compound  space group  theory  remark  result  experiment
tetragonal Na5Al3F14  P4/mnc  revTPSS  -  unit-cell edge length a 7.068 angstrom; c 10.526 angstrom  a = 7.019, c = 10.41 Å (chiolite)
D023 HfAl3  I4/mmm  rev-vdW-DF2  -  unit-cell edge length a 3.986 angstrom; c 17.138 angstrom  a = 3.99, c = 17.15 Å (X-ray diffraction)
AlTi4N3  P63/mmc  PBE0  -  unit-cell edge length a 2.963 angstrom; c 23.258 angstrom  a = 2.988 Å (hexagonal)
hexagonal Nd3Ni13B2  P6/mmm  vdW-DF3-opt2  -  unit-cell edge length a 4.993 angstrom; c 10.874 angstrom  a = 5.005, c = 10.904 Å (diffraction)
L21 Ru2MnGa  -  SCAN  -  unit-cell edge length a 5.928 angstrom  a = 5.992 Å (L21, 298 K)
orthorhombic IrGe  Pnma  DFT-PBE  -  unit-cell edge length a 5.607 angstrom; lattice constant b 3.606 angstrom; c 6.337 angstrom  a = 5.605, b = 3.484, c = 6.296 Å (orthorhombic MnP-type, Pnma setting, single crystal X-ray diffraction, on the paper's own axes)
wittichenite (BiCu3S3)  -  DFT-PBEsol  it relaxed far from the starting structure  unit-cell edge length a 6.312 angstrom; lattice constant b 7.452 angstrom; c 10.472 angstrom  a = 6.706 Å (300 K, powder XRD, on the paper's own axes)
cubic Laves phase ZrFe2  -  revPBE+D3  -  unit-cell edge length a 6.938 angstrom  a = 7.087 Å (diffraction)
Mn7SiO12  I41/acd  HSEsol  -  unit-cell edge length a 9.356 angstrom; c 18.515 angstrom  a = 9.367, c = 18.583 Å (diffraction)
LaRu4Sb12  Im-3  DFT (LDA)  -  unit-cell edge length a 9.206 angstrom  a = 9.277 Å (single crystal)
orthorhombic strontium thiogallate  Fddd  DFT (LDA)  -  unit-cell edge length a 12.016 angstrom; lattice constant b 20.143 angstrom; c 20.417 angstrom  a = 12.222, b = 20.501, c = 20.843 Å (orthorhombic layered, single crystal, 293 K, Fddd setting, single-crystal XRD, on the paper's own axes)
Lu2O3  Ia-3  DFT-PBE  -  unit-cell edge length a 10.443 angstrom  a = 10.39 Å (D5_3 (bixbyite type), diffraction)